Computed values

GeI2 (R-3m) was studied in r2SCAN+rVV10, where its cell volume per atom equals 36 Å3/atom. Measurements on GeI2 (P-6m2) find a volume of 32.94 Å³/atom (diffraction).
Within DFT (r2SCAN), TiZrSn2Bi2 (P4mm, #99) is found to have a cell volume per atom of 24 Å3/atom.
CaScCu2Pb2 (P-3m1, #164) was studied in vdW-DF3-opt2, where its cell volume per atom equals 22 Å3/atom.
Mg4LaZn (P4/mmm, #123) was studied in DFT-PBEsol, where its cell volume per atom equals 23 Å3/atom.
BaPt3 (R-3m, #166) (-4.5% uniaxial strain along [11-20]) was studied in DFT-PBEsol, where its cell volume per atom equals 23 Å3/atom.
Ba2TaO4 (I4/mmm) (at 2 GPa) was studied in OFR2, where its cell volume per atom equals 16 Å3/atom.
Within DFT (LDA), rhombohedral LaGaO3 (R-3c) is found to have a cell volume per atom of 11 Å3/atom. As measured, it has a volume of 11.91 Å³/atom (diffraction).
Sc3Zn4Si2 (P-62m) was studied in DFT-PBEsol, where its cell volume per atom equals 16 Å3/atom.
Within DFT-PBEsol, In3GaAs4 (P-4m2, #115) (-0.75% biaxial strain in the (110) plane) is found to have a cell volume per atom of 27 Å3/atom.
Within r2SCAN+D3(BJ), In6S2Se2Te5 (C2/m) is found to have a cell volume per atom of 29 Å3/atom.
Within hybrid DFT (HSE06), MoPt (P4/nmm, #129) is found to have a cell volume per atom of 15 Å3/atom.
Within hybrid DFT (HSE06), TaVGa2 (Pm) is found to have a cell volume per atom of 15 Å3/atom.
Sc2IrNi (Cmmm, #65) was studied in TM, where its cell volume per atom equals 16 Å3/atom.
Within DFT (r2SCAN), MgMn5SSe5 (Cm, #8) (remark: not the ground state) is found to have a cell volume per atom of 20 Å3/atom.
Within r2SCAN+SOC, MoTe2 (Pnnm, #58) is found to have a cell volume per atom of 24 Å3/atom. When MoTe2 (P63/mmc) is measured, the volume is 24.96 Å³/atom (diffraction).
Within PET-OMAD-S (machine-learned potential), LaCu2Zn2 (I4/mmm) is found to have a cell volume per atom of 18 Å3/atom.
Within HSE12s, Cd3ZnSe4 (R3m) is found to have a cell volume per atom of 27 Å3/atom.
Within HSEsol+SOC, PtPdGeSi (Pmn2_1, #31) is found to have a cell volume per atom of 15 Å3/atom.
Sc4Te5Se (C2) was studied in AM05, where its cell volume per atom equals 29 Å3/atom.
Within DFT (r2SCAN), Cu2SnGeTe4 (I-42m, #121) is found to have a cell volume per atom of 31 Å3/atom.
SrLaAuGa (F-43m, #216) was studied in SCAN, where its cell volume per atom equals 27 Å3/atom.
Sn4S7Se (R3m, #160) was studied in DFT-PBEsol, where its cell volume per atom equals 24 Å3/atom.
InGaP2 (R3m) was studied in GFN1-xTB (tight binding), where its cell volume per atom equals 24 Å3/atom.
Within DFT (r2SCAN), ordered chalcopyrite ZnSnP2 is found to have a cell volume per atom of 23 Å3/atom.
LaHf3 (P-6m2) was studied in hybrid DFT (HSE06), where its cell volume per atom equals 25 Å3/atom.
HfTaPt10 (C2/m) (-3% biaxial strain in the (001) plane) was studied in HSEsol, where its cell volume per atom equals 15 Å3/atom.
V3MoS5Se3 (P3m1, #156) was studied in HSE06+D3(BJ), where its cell volume per atom equals 17 Å3/atom.
Within r2SCAN+SOC, MoSnPb (Ima2, #46) is found to have a cell volume per atom of 22 Å3/atom.
rocksalt PbTe (+2.25% uniaxial strain along [110]) was studied in PET-OMat-S (machine-learned potential), where its cell volume per atom equals 36 Å3/atom. Experiment gives unstrained PbTe (Fm-3m) a volume of 33.61 Å³/atom (298 K, diffraction).
Y3As2Bi (P-3m1) (+0.8% biaxial strain in the (0001) plane) was studied in OFR2, where its cell volume per atom equals 26 Å3/atom.
IrSF (P3m1) (at 2 GPa) was studied in SevenNet-l3i5+D3(BJ) (machine-learned potential), where its cell volume per atom equals 16 Å3/atom.
AgCuZnGeTe4 (I-4, #82) (+1.5% biaxial strain in the (001) plane) was studied in HSE12s, where its cell volume per atom equals 30 Å3/atom.